Calculated properties

calcium actinium gallium oxide CaAcGaO$_4$ in I4mm
functional: PBEsol
volume: 13.2 Å³/atom

InBPSb in R3m
functional: HISS
volume: 21.1 Å³/atom

Ba$_4$Ag intermetallic in Pm$\bar{3}$m
functional: PBEsol
volume: 54.6 Å³/atom

bismuth oxide Bi$_2$O$_3$ in R3m
functional: rev-vdW-DF2
volume: 19.2 Å³/atom
experimental value: Bi2O3 (P-421c): volume 16.88 Å³/atom (diffraction)

TiN in P63/mmc, started as wurtzite
functional: PBEsol
volume: 10.9 Å³/atom
experimental value: TiN (Fm-3m): volume 9.49 Å³/atom (diffraction)

MgTiGa$_2$ intermetallic in P4/mmm, uniaxial strain ε = +1.6% along [001]
functional: PBEsol
volume: 16.1 Å³/atom

Hf2ZrCN2 in I4/mmm
functional: PBEsol
volume: 11.8 Å³/atom

ZrRhPdAl intermetallic in I$\bar{4}$m2
functional: r²SCAN+SOC
volume: 16.0 Å³/atom

titanium niobium molybdenum silicide Ti$_3$NbMoSi$_3$ in P4mm
functional: PBEsol
volume: 15.0 Å³/atom

Sn3C in Imm2
functional: r²SCAN
volume: 26.1 Å³/atom

ordered MgSe$_{0.25}$Te$_{0.75}$ in Pmn2$_1$
functional: PET-OMat-S (machine-learned potential)
volume: 32.5 Å³/atom

mercury indium aluminum iodide Hg$_2$InAlI$_4$ in P1
functional: LDA
volume: 34.6 Å³/atom